Task: estimate the PBEsol+D3(BJ) result for AuAgGa2 (Fm-3m) (at 12 GPa).
Answer: density of states within about 0.2 eV of the Fermi energy 0.385 states/eV per atom and mean Fermi velocity ⟨vF⟩ 9.542 10⁵ m/s

Q: What does TPSS give for Cd3 S6 W1 (Fm-3m)?
A: The density of states within about 0.2 eV of the Fermi energy is 0.781 states/eV per atom.

Task: estimate the DFT-HSE06 result for β-GaSe.
Answer: computed direct band gap 1.756 eV
When it is measured, the smallest direct gap is 1.97 eV (powder, diffuse reflectance).

Task: estimate the GFN1-xTB (tight binding) result for C1 N2 Ti3 (P-3m1).
Answer: atomic volume 9.4 Å³ per atom

Q: What does DFT-PBEsol give for AgAuAl (R3m) (on the lattice of AgCuAl)?
A: The density of states within about 0.2 eV of the Fermi energy is 0.252 states/eV per atom and the mean Fermi velocity ⟨vF⟩ is 9.704 10⁵ m/s.

Q: What does GFN1-xTB (tight binding) give for gamma-CuBr (F-43m) (+2% uniaxial strain along [111], other dimensions held) (remark: without LO-TO splitting)?
A: The highest phonon wavenumber at q = 0 (without LO–TO splitting) is 162 1/cm.
Experiment gives unstrained CuBr (F-43m) a highest zone-centre phonon of 138 cm⁻¹ (single crystal, 80 K, Raman).

Task: estimate the DFT-PBEsol result for a freestanding sheet of ordered Sn0.5Ge0.5SSe (remark: doubtful).
Answer: conduction-band effective mass 0.36 m_0

Task: estimate the DFT-PBE result for rhombohedral Ba2BiTaO6 ((0001) biaxial strain, ε = +1%).
Answer: strain energy per atom 2.064 meV per atom and average in-plane normal stress (+ tensile, − compressive) 2.149 GPa

Q: What does PET-OMAD-S (machine-learned potential) give for Pb5Zr3Ti2O15 (Cm) (-1% uniaxial strain along [100])?
A: The strain energy per atom is 0.992 meV per atom and the axial stress under uniaxial loading (tensile positive) is -1.463 GPa.

Q: What does DFT-PBEsol give for C1 N4 Ti3 V2 (R3m) (P = 3 GPa)?
A: The atomic volume is 9.0 Å³ per atom.

Task: estimate the DFT (LDA) result for 2H delafossite CuGaO2 ((0001) biaxial strain, ε = +1.6%) (remark: without LO-TO splitting).
Answer: highest phonon wavenumber at q = 0 (without LO–TO splitting) 782 1/cm
As measured, unstrained CuGaO2 (rhombohedral delafossite, R-3m) has a highest zone-centre phonon of 729 cm⁻¹ (Raman spectroscopy).

Q: What does DFT (LDA) give for Ag7 Li1 (Fm-3m) (+0.8% [110] uniaxial strain)?
A: The mass density is 10.01 g/cm³, the mean nearest-neighbor separation is 2.812 angstrom, the shortest center-to-vertex distance in the Ag coordination polyhedron is 2.812 angstrom, the longest Ag–neighbour distance in the first coordination sphere is 2.837 angstrom and the average Poisson strain is -0.267 %.

Q: What does DFT-r2SCAN give for F3 Sb1 (Fm-3m)?
A: The E_f is -2.08 eV/atom.
Experimentally, F3 Sb1 (orthorhombic, Ama2) has a formation enthalpy of -915.5 kJ/mol (298 K).

Q: What does DFT-PBE give for FeCoNi2 (F-43m) (at 3 GPa)?
A: The density of states within about 0.2 eV of the Fermi energy is 1.121 states/eV per atom, the mean Fermi velocity ⟨vF⟩ is 2.187 10⁵ m/s, the spin polarization near the Fermi level is -70.68 % and the largest local magnetic moment (spin contribution) is 2.688 μB.

Task: estimate the B3LYP result for Au1 F4 Ga1 (Cmmm) (constrained to the AuScF4 lattice).
Answer: computed band gap 2.39 eV

Task: estimate the SevenNet-l3i5 (machine-learned potential) result for La1 Mg2 O2 P1 (I4/mmm).
Answer: atomic volume 16.7 Å³ per atom

Task: estimate the DFT-PBEsol result for CsRbHfI6 (F-43m).
Answer: atomic volume 42.0 Å³ per atom

Q: What does DFT-PBEsol give for ordered Sn0.5Si0.5HfO4 (Cmm2)?
A: The harmonic mean of the directional hole effective masses is 1.965 m_0.

Q: What does PET-MAD-S 1.6 (machine-learned potential) give for ordered NbMoGe0.5Si3.5 (P4mm)?
A: The incompressibility is 169 GPa.

Task: estimate the Stillinger-Weber (force field) result for HgZn3S2Se2 (Cm) (-1.5% uniaxial strain along [100]).
Answer: atomic volume 22.4 Å³ per atom

Q: What does DFT-PBE give for Au1 Co1 In2 (Cmmm) ((100) biaxial strain, ε = +1%)?
A: The unit-cell parameter a is 5.495 angstrom, the b-axis length is 9.713 angstrom, the unit-cell parameter c is 9.369 angstrom, the mass density is 9.674 g/cm³, the mean nearest-neighbor separation is 2.760 angstrom and the shortest center-to-vertex distance in the Au coordination polyhedron is 2.747 angstrom.

Task: estimate the HSEsol result for ordered Zr0.8Hf0.2O2 (R-3m) ((0001) biaxial strain, ε = +1%).
Answer: computed direct band gap 5.299 eV

Task: estimate the PET-OMat-S+D3(BJ) (machine-learned potential) result for gamma-InSe.
Answer: incompressibility 28 GPa
Experimentally, InSe (R3m) has a bulk modulus of 24 GPa (3-layer polytype, single crystal, single-crystal X-ray diffraction under pressure).

Task: estimate the CHGNet 0.3.0 (machine-learned potential) result for wurtzite InP (P63mc).
Answer: atomic volume 26.4 Å³ per atom
In experiments on InP (F-43m), the volume is 25.41 Å³/atom (diffraction).

Task: estimate the HSE06@PBE result for a freestanding sheet of ordered MoSe0.5S1.5 (uniaxial strain of -1.2% parallel to the shortest primitive vector) (remark: doubtful).
Answer: VBM depth below vacuum 5.64 eV

Q: What does DFT-PBEsol give for K1 Ni1 P1 S4 (P42/mnm) (ε_biax = +3% in the (001) plane, all other strains zero) (remark: doubtful)?
A: The harmonic mean of the directional hole effective masses is 4.444 m_0.

Q: What does DFT-PBEsol give for Co1 Fe1 Ni1 Pd1 (Pmmm) (+3% [010] uniaxial strain)?
A: The longest Pd–neighbour distance in the first coordination sphere is 2.605 angstrom and the average Poisson strain is -1.073 %.

Q: What does DFT-PBE give for Ge1 Ni3 Pt1 Si3 (Pm) ((010) biaxial strain, ε = +2%)?
A: The atomic volume is 13.6 Å³ per atom.

Task: estimate the SevenNet-0 (machine-learned potential) result for Ba4HfSn3O12 (Im-3m).
Answer: atomic volume 14.7 Å³ per atom

Task: estimate the DFT-r2SCAN result for HfZn (Pm-3m) (remark: without LO-TO splitting).
Answer: highest phonon wavenumber at q = 0 (without LO–TO splitting) 168 1/cm

Q: What does EAM (force field) give for Co7 Fe3 (Amm2)?
A: The atomic volume is 11.2 Å³ per atom.

Q: What does DFT-PBE give for Sn (R-3)?
A: The atomic volume is 32.2 Å³ per atom.
Experimentally, Sn (I41/amd) has a volume of 27.05 Å³/atom (diffraction).